formula	symmetry	case	functional	remark	result	measured
tetragonal TiAu4	I4/m, tetragonal	under uniaxial strain of +1.5% in the [100] direction, other dimensions fixed	PBEsol	-	density of states within about 0.2 eV of the Fermi level 0.676 states/eV per atom; energy relative to the unstrained cell 2.489 meV/atom; uniaxial stress, positive in tension 3.194 GPa	-
hexagonal Y3PdNiCuGa3	P-6, hexagonal	-	TM	-	formation energy -0.7 eV/atom	-
rhombohedral TiWCSi	R3m, rhombohedral	+2.4% equibiaxial strain in (0001), other strain components zero	MGGAC	-	density of states within about 0.2 eV of the Fermi level 0.625 states/eV per atom; mean Fermi velocity 3.677 10⁵ m/s	-
ZrS3	Cmcm	-	HSE06+D3	-	mean electron effective mass 0.69 m_e	-
tetragonal TiCo5Ge4	P4/mmm, tetragonal	-	PET-OMat-S (machine-learned potential)	-	elastic constant C44 26.74 GPa; Poisson's ratio (Hill average) 0.417; longitudinal speed of sound in a polycrystal 4.670 km/s; transverse speed of sound in a polycrystal 1.766 km/s; elastic Debye temperature 256.0 K	-
Pd2CuIn	P4/mmm	-1% biaxial strain in the (110) plane	PBEsol	-	density of states within about 0.2 eV of the Fermi level 0.203 states/eV per atom; mean Fermi velocity 6.446 10⁵ m/s; energy relative to the unstrained cell 2.487 meV/atom; mean in-plane stress, positive in tension -2.644 GPa	-
orthorhombic PbCd2STe2	Imm2, orthorhombic	biaxial ε_∥ = +1%, (001) plane	r2SCAN	-	volume 35 Å³/atom	-
orthorhombic tantalum pentoxide	Pnma, orthorhombic	-	HSE06	-	onset of strong absorption (10 per μm) 5.026 eV; reflectance at 589 nm 12.61 %; refractive index at 589 nm 2.101; extinction coefficient at 589 nm 0.000; refractive index at 193 nm 2.380; extinction coefficient at 193 nm 1.323	Ta2O5 (phase not stated): refractive index = 2.28 (at 400 nm)
orthorhombic K2PdS2	Immm, orthorhombic	-	r2SCAN	-	formation energy -1.1 eV/atom	-
AgLi2IrH6	P-3m1	+1% biaxial strain in the (0001) plane, other dimensions held	PBEsol	-	energy relative to the unstrained cell 0.387 meV/atom; mean in-plane stress, positive in tension 0.737 GPa	-
C	P43212	-	r2SCAN	-	shear modulus (Hill average) 509.1 GPa; Young's modulus (Hill average) 1082 GPa; elastic constant C11 1201 GPa; elastic constant C12 50.67 GPa; elastic constant C13 76.43 GPa	C (diamond, Fd-3m): shear modulus = 535 GPa (isotropic average), Young's modulus = 1200 GPa (natural diamond)
monoclinic W2Ir3Co3	Pm, monoclinic	-	MVS	-	net magnetic moment 0.4 μB/atom	-
tetragonal UCuP2	I4/mmm, tetragonal	biaxial ε_∥ = +3%, (001) plane	HSE06	-	density of states within about 0.2 eV of the Fermi level 0.232 states/eV per atom; spin polarisation near the Fermi level 26.36 %; largest spin moment on one atom 1.918 μB	-
trigonal Ga7AlTe2Se6	P3m1, trigonal	-	mBEEF	doubtful: it includes the strain energy of another functional's geometry	formation energy -0.6 eV/atom	-
rhombohedral Cd4ZnS5	R3m, rhombohedral	biaxial ε_∥ = +1.6%, (0001) plane	Stillinger-Weber (force field)	-	energy relative to the unstrained cell 5.407 meV/atom; mean in-plane stress, positive in tension 2.234 GPa	-
Ti2Ta3Hf3	Immm	-	r2SCAN	-	volume 19 Å³/atom	-
orthorhombic CaV2O4	Pnma, orthorhombic	-	optB88-vdW	-	net magnetic moment 0.6 μB/atom	-
rhombohedral BaCoC2O6	R-3m, rhombohedral	-	MACE-MPA-0 (machine-learned potential)	without LO-TO splitting	highest zone-center phonon frequency 1381 cm-1	-
triclinic C2H7N3S2	P-1, triclinic	at p = 2 GPa	r2SCAN+rVV10	-	calculated smallest direct gap 1.547 eV	-
Cu2CdSnSe4	Pmm2	-	PBEsol	-	density of states within about 0.2 eV of the Fermi level 0.097 states/eV per atom	-
orthorhombic PdNi2B	Cmcm, orthorhombic	-	GAM	-	volume 10 Å³/atom	-
CaCuGa6	P4/mmm	at 5 GPa	r2SCAN	-	volume 17 Å³/atom	-
rhombohedral Y2SiSe	R-3m, rhombohedral	-	TM	-	density of states within about 0.2 eV of the Fermi level 0.248 states/eV per atom; mean Fermi velocity 4.627 10⁵ m/s	-
wurtzite-stannite copper zinc silicon sulfide	-	under uniaxial strain of +4.5% in the [010] direction	MACE-MPA-0 (machine-learned potential)	-	volume 19 Å³/atom	unstrained Cu2ZnSiS4 (Pmn21): volume = 18.26 Å³/atom (296 K, diffraction)
tetragonal MgCu2I4	I-42m, tetragonal	-	MS0	-	volume 33 Å³/atom	-
MnCu4ZnGaSn	P4/mmm	-	PBEsol	-	density of states within about 0.2 eV of the Fermi level 0.331 states/eV per atom; spin polarisation near the Fermi level -21.81 %; largest spin moment on one atom 3.407 μB	-
AlGaBr6	Fm-3m	-	r2SCAN	-	density 3.667 g/cm³; mean distance to the nearest neighbour 2.518 Å; lattice constant a 10.14 Å; mean distance from the Al site to its 6 nearest neighbours 2.512 Å	-
monoclinic CoMn2Ni6	C2/m, monoclinic	-	SevenNet-0 (machine-learned potential)	-	lowest optical phonon at the zone centre (negative if imaginary) 128.6 cm⁻¹	-
orthorhombic Sc2Cu2Al2InSn	Cmmm, orthorhombic	biaxial ε_∥ = +1.5%, (100) plane	HSE06	-	volume 18 Å³/atom	-
tetragonal Sc2OsPd	P4/mmm, tetragonal	-	LDA	-	formation energy -0.8 eV/atom	-
rock salt uranium antimonide	-	-	AM05+SOC	-	net magnetic moment 1.0 μB/atom	-
hexagonal Cr3GaC2	P6_3/mmc, hexagonal	-	PBEsol	-	bulk modulus 204 GPa	-